Calculated properties

Within r²SCAN+rVV10, Te substituting for Sc in delafossite ScCuO2 (space group R-3m) (1 in 7) is found to have a net spin magnetisation per cell of 1 μ_B and a highest spin moment of any atom of 0.206 μ_B.
Within PET-OMat-S (machine-learned potential), Ga substituting for Pb (site 1 of 6) in Pb6SSe2Te3 (space group P3m1) (1 in 18) is found to have a substitution energy E_sub of 0.79 eV.
Within PBEsol+DMFT, the (110) surface plane of L21 Pd2SnTb (4.7 Å film) is found to have a max. long-lived d moment (PM state) of 0.011 μ_B, a largest equal-time local magnetic moment of any d shell of 0.713 μ_B and a m*/m_band of 1.008.
WRuGe2 (tungsten ruthenium germanide) (space group Fm-3m) was studied in PET-MAD-S 1.6 (machine-learned potential), where its formation enthalpy equals 0.20 eV per atom.
The (110) surface plane of intermetallic IrNi3CuAl5 (space group P4mm) (4.1 Å film) was studied in HISS (remark: doubtful: it includes the strain energy of another functional's geometry), where its surface formation energy equals 1.87 J m⁻².
CaRuCuSi2 (calcium ruthenium copper silicide) (space group I-4m2) was studied in N12, where its electronic density of states near the Fermi level (within about 0.2 eV) equals 0.556 states/eV per atom.
W substituting for Ti in Zr3Ti2Sb3 (space group P63/mcm) (1 in 8) was studied in rev-vdW-DF2, where its electronic density of states near the Fermi level (within about 0.4 eV) equals 0.899 states/eV per atom.
Within r2SCAN meta-GGA, As2In6NP2Sb (space group Cm) is found to have a mixing enthalpy with respect to Cm In6NP3As2 and Cm In6NSb3As2 of 19.06 meV atom⁻¹.
Within r2SCAN meta-GGA, a neutral vacancy on the Ga sublattice in intermetallic CaNi2Ga2 (space group I4/mmm) (25-atom cell) is found to have an average outward displacement of the defect's nearest neighbors of 0.034 angstrom and a largest displacement of a host atom of 0.091 angstrom.
intermetallic CoNi3Pt4 (space group P1) was studied in DFT (PBEsol), where its electronic density of states near the Fermi level (within about 0.4 eV) equals 1.353 states/eV per atom, its spin polarization near EF equals -44.66 %, its highest spin moment of any atom equals 1.935 μ_B and its mixing enthalpy with respect to C2/m NiPt and C2/m CoPt equals -0.047 meV atom⁻¹.
Within DFT (PBEsol), a (11-20) surface slab of dimolybdenum carbide (about 10 Å thick, with W for the outermost Mo) is found to have an electron work function of 4.40 eV.
Within DFT (PBEsol), Li2CN2 (space group I4/mmm) is found to have a mean atomic volume of 11.6 Å3/atom. In the lab, it shows a volume of 11.78 Å³/atom (diffraction).
Mn3Sb2 (manganese antimonide) (space group R-3m) was studied in SevenNet-l3i5 (machine-learned potential), where its polycrystalline shear modulus in the Voigt-Reuss-Hill approximation equals 59.77 GPa, its E_Hill equals 149.2 GPa, its elastic tensor component C11 equals 172.3 GPa, its elastic tensor component C12 equals 69.55 GPa, its elastic tensor component C13 equals 46.69 GPa and its elastic tensor component C33 equals 220.2 GPa.
Within r2SCAN meta-GGA, a neutral interstitial H atom in ordered Ba0.5Sr1.5Zn (space group C2/m) (36-atom cell, from the pure elements) is found to have a defect formation enthalpy ΔHf of -0.78 eV.
Within r2SCAN meta-GGA, a neutral vacancy on the Ag sublattice in intermetallic AuAg4In7 (space group Amm2) (24-atom cell, from the pure elements) is found to have a defect formation enthalpy ΔHf of 0.36 eV.
A neutral C vacancy (site 2 of 3) in monoclinic V6C5 (space group C2/m) (33-atom cell) was studied in r2SCAN meta-GGA, where its electronic density of states near the Fermi level (within about 0.4 eV) equals 0.527 states/eV per atom.